{"formula": "BaAg7F12", "sg": "Im-3", "xc": "r2SCAN meta-GGA", "d(log moment)/d(log volume)": 0.11, "bulk modulus of elasticity [GPa]": 78.1}
{"formula": "orthorhombic Ba2LaCu3O7", "xc": "r2SCAN meta-GGA", "d(log moment)/d(log volume)": 0.99, "bulk modulus of elasticity [GPa]": 123}
{"formula": "Sr2Rh2O7", "sg": "Fd-3m", "xc": "r2SCAN meta-GGA", "d(log moment)/d(log volume)": 0.04, "bulk modulus of elasticity [GPa]": 154}
{"formula": "Ba2CaTaO6", "sg": "C2/m", "xc": "r2SCAN meta-GGA", "d(log moment)/d(log volume)": 0.31, "bulk modulus of elasticity [GPa]": 114}
{"formula": "BaFeGa3", "sg": "Pm-3m", "xc": "r2SCAN meta-GGA", "d(log moment)/d(log volume)": 1.90, "bulk modulus of elasticity [GPa]": 61.8}
{"formula": "YCo2Ga2", "sg": "I4/mmm", "xc": "r2SCAN meta-GGA", "d(log moment)/d(log volume)": 2.62, "bulk modulus of elasticity [GPa]": 97.3}
{"formula": "LaY2Sn", "sg": "Cmcm", "xc": "r2SCAN meta-GGA", "d(log moment)/d(log volume)": 1.39, "bulk modulus of elasticity [GPa]": 48.5}
{"formula": "YGe", "sg": "I4_1/amd", "xc": "r2SCAN meta-GGA", "d(log moment)/d(log volume)": -1.06, "bulk modulus of elasticity [GPa]": 80.8}
{"formula": "Dy4FeGa12", "sg": "Im-3m", "xc": "r2SCAN meta-GGA", "remark": "4f moments left out", "d(log moment)/d(log volume)": 1.15, "bulk modulus of elasticity [GPa]": 84.6}
{"formula": "TiRhIrCu", "sg": "Pmmm", "xc": "r2SCAN meta-GGA", "d(log moment)/d(log volume)": 5.57, "bulk modulus of elasticity [GPa]": 239}
{"formula": "LaAg", "sg": "Cmcm", "xc": "r2SCAN meta-GGA", "d(log moment)/d(log volume)": 0.25, "bulk modulus of elasticity [GPa]": 48.3, "observed": "LaAg (Pm-3m): bulk modulus 48.9 GPa (270 K, from measured elastic constants)"}
{"formula": "FePdPt4", "sg": "P4/mmm", "xc": "r2SCAN meta-GGA", "d(log moment)/d(log volume)": 0.96, "bulk modulus of elasticity [GPa]": 236}